DFT results

As2 Ge1 S2 Te2 (Imm2) (4 GPa) was studied in DFT-r2SCAN, where its length of lattice vector a equals 5.321 Å, its b equals 5.579 Å, its c lattice constant equals 10.96 Å, its volumetric mass density equals 5.531 g/cc, its average nearest-neighbor distance equals 2.423 Å and its minimum first-shell distance around Ge equals 2.225 Å.

Within DFT-PBE, Zr3CrCo8 (R3m) is found to have a length of lattice vector a of 4.838 Å and a c lattice constant of 23.70 Å.

Mo1 N8 Nb7 (P2/m) was studied in DFT-PBEsol, where its length of lattice vector a equals 5.354 Å, its b equals 3.067 Å, its c lattice constant equals 10.27 Å, its volumetric mass density equals 8.584 g/cc, its average nearest-neighbor distance equals 2.157 Å and its β angle of the conventional unit cell equals 100.1 °.

Sr2Hf2SiCl5 (Immm) (+1% biaxial strain in the (010) plane) was studied in DFT-PBEsol, where its length of lattice vector a equals 3.934 Å, its b equals 7.487 Å, its c lattice constant equals 16.18 Å, its volumetric mass density equals 5.140 g/cc, its average nearest-neighbor distance equals 2.673 Å and its minimum first-shell distance around Si equals 2.542 Å.

Within PBE+D3(BJ), S8 Sn3 V1 (P2/m) (-0.75% axial strain in the [100] direction) is found to have a length of lattice vector a of 6.255 Å, a b of 3.573 Å, a c lattice constant of 11.29 Å, a volumetric mass density of 4.368 g/cc, an average nearest-neighbor distance of 2.489 Å and a minimum first-shell distance around S of 2.358 Å.

TiNbGe2Si2 (C2) (-0.5% uniaxial strain along [100]) was studied in DFT-PBEsol, where its length of lattice vector a equals 4.854 Å, its b equals 8.417 Å, its c lattice constant equals 4.975 Å, its volumetric mass density equals 6.394 g/cc, its average nearest-neighbor distance equals 2.574 Å and its minimum first-shell distance around Ge equals 2.559 Å.

Au1 Bi4 Cu1 Sn4 (C2) (+2.4% isotropic strain within the (001) plane) was studied in DFT-PBE, where its length of lattice vector a equals 6.843 Å, its b equals 12.96 Å, its c lattice constant equals 6.468 Å, its volumetric mass density equals 9.095 g/cc, its average nearest-neighbor distance equals 2.893 Å and its minimum first-shell distance around Sn equals 2.768 Å.

Within DFT-PBEsol, O8 Si1 Sn6 (P63mc) is found to have a length of lattice vector a of 7.263 Å, a c lattice constant of 11.79 Å, a volumetric mass density of 5.356 g/cc and an average nearest-neighbor distance of 1.942 Å. In the lab, it shows a = 7.374, c = 11.96 Å (diffraction).

Mn6 N2 Pt1 Ru1 (P4/mmm) was studied in DFT-PBEsol (remark: doubtful), where its length of lattice vector a equals 3.783 Å, its c lattice constant equals 7.662 Å, its volumetric mass density equals 9.902 g/cc, its average nearest-neighbor distance equals 2.047 Å, its minimum first-shell distance around Mn equals 1.898 Å and its maximum distance from Mn to its first-shell neighbors equals 1.922 Å.

Cs3 Cu1 O1 (P63/mmc) (+1% axial strain in the [1-100] direction) was studied in DFT-PBEsol, where its length of lattice vector a equals 7.830 Å, its c lattice constant equals 6.972 Å, its volumetric mass density equals 4.326 g/cc, its average nearest-neighbor distance equals 2.984 Å, its minimum first-shell distance around Cu equals 3.870 Å and its maximum distance from Cu to its first-shell neighbors equals 4.221 Å.

Within DFT-PBEsol, Cl6 Ge1 Sn1 Tl2 (P4/mmm) (8 GPa) is found to have a length of lattice vector a of 4.981 Å, a c lattice constant of 9.924 Å, a volumetric mass density of 5.482 g/cc, an average nearest-neighbor distance of 2.651 Å and an average distance from the Tl site to its 12 nearest neighbors of 3.519 Å.

Ir1 Ru3 (Imm2) was studied in DFT-PBEsol, where its length of lattice vector a equals 2.699 Å, its b equals 8.540 Å, its c lattice constant equals 4.678 Å, its volumetric mass density equals 15.26 g/cc, its average nearest-neighbor distance equals 2.639 Å and its minimum first-shell distance around Ru equals 2.639 Å.

Ca1 Co3 La1 O7 (P21) was studied in PBE+U, where its length of lattice vector a equals 5.304 Å, its b equals 7.869 Å, its c lattice constant equals 8.002 Å and its β angle of the conventional unit cell equals 91.60 °.

Within PBE+D3(BJ), Al1 B7 N8 (P-6m2) (1.5 GPa) is found to have a length of lattice vector a of 2.606 Å, a c lattice constant of 25.73 Å, a volumetric mass density of 2.356 g/cc, an average nearest-neighbor distance of 1.505 Å, a minimum first-shell distance around N of 1.505 Å and a maximum distance from N to its first-shell neighbors of 1.505 Å.

Within DFT-PBE, Ta2WMoSi8 (Cmm2) (-2% biaxial strain in the (100) plane) is found to have a length of lattice vector a of 4.641 Å, a b of 7.865 Å, a c lattice constant of 9.019 Å, a volumetric mass density of 8.741 g/cc, an average nearest-neighbor distance of 2.593 Å and a minimum first-shell distance around Si of 2.577 Å.

Within PBE+U, Cr4 Mg5 O15 Zr1 (Pmm2) is found to have a length of lattice vector a of 3.874 Å, a b of 18.22 Å and a c lattice constant of 4.552 Å.